First-principles data

formula; space group; expt.; theory; V/N [Å³ per atom]
AsIn₈P₃Sb₄; P3m1; -; DFT-PBEsol; 30.2
ordered Hf₀.₇₅Ti₁.₂₅N; Amm2; -; DFT-PBEsol; 13.2
ordered In₀.₂Ga₀.₈As; I4̄; -; DFT-PBEsol; 23.7
AlAsGa₃InSb₄; Cm; -; DFT-PBEsol; 28.5
ordered W₀.₅Mo₀.₅; Cmmm; -; DFT (LDA); 15.3
NbSi₄TiZr₂; Pm; -; DFT-PBE; 16.5
ordered AlP₀.₅Sb₀.₅; R3m; -; DFT-PBE; 25.2
tetragonal barium molybdate; -; volume 16.67 Å³/atom (298 K, diffraction); PET-OMat-S (machine-learned potential); 17.4